First-principles data

With PBE0@PBE, we obtain for a (110)-oriented zinc-blende GaN surface (t_film = 8.0 Å) a calculated smallest direct gap of 3.492 eV. Experimentally, bulk GaN (β, F-43m) has a band gap of 3.23 eV (300 K, direct). Calculations on a (10-10)-oriented InAlS3 surface (space group R-3) (t_film = 7.3 Å) with LDA yield an ionization potential of 6.56 eV. Calculations on ferroelectric LiTaO3 (space group R3c) with HSE06@PBE yield a calculated band gap of 5.65 eV. In the lab, it shows a band gap of 4.7 eV. With PBEsol, we obtain for a (111) surface slab of Pd (approximately 13 Å thick) a work function of 5.35 eV. Calculations on a (11-20)-oriented Ga2Al3As4Sb surface (space group R3m) (t_film = 4.1 Å) with r2SCAN (remark: doubtful: it includes the strain energy of another functional's geometry) yield a surface energy of 0.58 J/m². With PBEsol, we obtain for a P-for-O substitution (P(O)) (next to 1 Si) in HfSiO4 (space group Cmmm) (with 6.25% phosphorus) a lattice constant a of 6.524 Å, a lattice constant b of 6.499 Å, a lattice constant c of 3.017 Å, a mean distance from the doped site to its nearest neighbour of 2.049 Å and a change in volume per atom of 5.052 %. Calculations on SnSiGe2 (space group Cm) with PET-OMAD-S (machine-learned potential) yield a volume of 26.1 Å³ per atom. With MACE-MPA-0 (machine-learned potential), we obtain for Co2PBr (space group P-6m2) a volume of 15.2 Å³ per atom. Calculations on neutral Ba on the Mo site (Ba(Mo)) in cubic perovskite BaMoO3 (space group Pm-3m) (calculated in a cell of 35 atoms) with LDA yield a density of states within about 0.4 eV of the Fermi level of 0.321 states/eV per atom. Calculations on a neutral Ga vacancy in GaAlNAs (space group P3m1) (36-atom cell, from the pure elements) with PET-MAD-S 1.6 (machine-learned potential) yield a defect formation energy of 1.84 eV. Calculations on SiGeO4 (space group C2221) with MACE-MPA-0+D3(BJ) (machine-learned potential) yield a volume of 14.4 Å³ per atom. Calculations on a F-for-O substitution (F(O)) (4-fold site) in BaPbZr2O6 (space group Pmm2) (with 16.7% fluorine) with PBE yield a calculated widest gap near the Fermi level of 2.259 eV and a calculated gap between filled and empty levels of 0.000 eV. Calculations on In2CS (space group R3m) with LDA (remark: doubtful: it includes the strain energy of another functional's geometry) yield an energy of formation of 0.24 eV per atom. With PBEsol, we obtain for Hf2VCN2 (space group Imm2) (remark: not the ground state; doubtful) a density of states within about 0.2 eV of the Fermi level of 0.475 states/eV per atom. Calculations on a neutral Pd vacancy defect (Vac(Pd)) (6-fold site) in LaPd5 (space group P6/mmm) (36-atom cell, Pd-rich growth conditions) with rev-vdW-DF2 (remark: doubtful: it includes the strain energy of another functional's geometry) yield a defect formation energy of 0.80 eV. With LAK, we obtain for a nanosheet of GeBi2Se4 (space group R3m) (1L) a calculated smallest direct gap of 0.777 eV. Calculations on a (100)-oriented NiPt surface (space group C2/m) (t_film = 13.1 Å) with PBE yield a density of states within about 0.2 eV of the Fermi level of 1.597 states/eV per atom, a spin polarisation near the Fermi level of -65.13 % and a largest spin moment on one atom of 0.850 μB. With LDA, we obtain for the (110) surface of CuInTe2 (space group I-42d) (6.5 Å film) an electron affinity of 4.72 eV. With SevenNet-l3i5+D3(BJ) (machine-learned potential), we obtain for BaSrTi2O6 (space group Fm-3m) a volume of 12.5 Å³ per atom. With PBEsol, we obtain for a Cl-for-Te substitution (Cl(Te)) in a sheet of HfSeTe (with 8.33% chlorine) (remark: doubtful) a work function of 4.75 eV. Calculations on a (10-10)-oriented Al2Cu surface (space group P-3m1) (t_film = 4.9 Å) with PBEsol yield a work function of 4.36 eV. With PBE, we obtain for BaSr3F4I4 (space group I4mm) a volume of 30.8 Å³ per atom. Calculations on a (001)-oriented c-Si surface (slab thickness 10.9 Å, H-passivated) with PBE yield an ionization potential of 5.02 eV. Calculations on the (11-20) surface of In5Sb4Bi (space group R3m) (7.0 Å film) with PBEsol yield a surface energy of 0.43 J/m². Calculations on a neutral N interstitial in TiGa3N4 (space group Pm-3m) (32-atom cell, from the pure elements) with SevenNet-l3i5 (machine-learned potential) yield a defect formation energy of 1.68 eV. With MACE-MPA-0 (machine-learned potential), we obtain for a (100)-oriented HfNi2Si2 surface (space group I4/mmm) (t_film = 7.4 Å) a surface energy of 2.05 J/m². With HSE06@PBE, we obtain for the (010) surface of InGa2P2As (space group Cm) (4.0 Å film) a calculated band gap of 2.48 eV. Calculations on L10 CoPt (space group P4/mmm) with PBE yield a volume of 13.5 Å³ per atom. Experiment gives CoPt (P4/mmm) a volume of 13.34 Å³/atom (diffraction). Calculations on a (11-20)-oriented HgSnNP surface (space group P3m1) (t_film = 5.9 Å) with PBEsol (remark: doubtful: it includes the strain energy of another functional's geometry) yield a surface energy of 0.68 J/m². With PBEsol, we obtain for a Sb-for-Sn substitution (Sb(Sn)) in KRbSn2O3 (space group R-3m) (1-in-8 replacement) (remark: doubtful) a net spin moment of the cell of 0.405 μB and a largest spin moment on one atom of 0.048 μB. With LDA, we obtain for a (110)-oriented SnS2 surface (space group I-42d) (t_film = 7.6 Å) an electron affinity of 5.14 eV. Experimentally, SnS2 (P-3m1) has an electron affinity of 4.16 eV (single crystal, 300 K, slight surface contamination, possible band bending, XPS and IPES). Calculations on a (110)-oriented surface of TiO2(B) (space group C2/m) (t_film = 10.7 Å) with PBE yield an electron affinity of 4.54 eV. Measurements on TiO2 (phase not stated) find an electron affinity of 4.8 eV (single crystal, (110) face, derived from measured work function minus bulk Fermi level depth, UPS and conductivity).